Simulation summary

formula; symmetry; case; theory; computed width of the largest electronic gap close to EF [eV]; computed energy separation between the highest filled and lowest empty states [eV]; observed
monoclinic Zn3CdSe4; Cm; -; optB86b-vdW; 0.908; 0.908; Zn3CdSe4 (alloy, F-43m): band gap = 2.46 eV (film, 15 K, photoluminescence)
MgP2; P43212; Li substituting for Mg, 1 in 16; hybrid DFT (HSE06); 1.875; 0.000; -
LuSBr; Pmmn; -; r²SCAN+rVV10; 3.113; 3.113; -
monoclinic Al4PAs3; Pm; neutral arsenic self-interstitial, 32 atoms/cell; MS-PBEl; 0.888; 0.107; -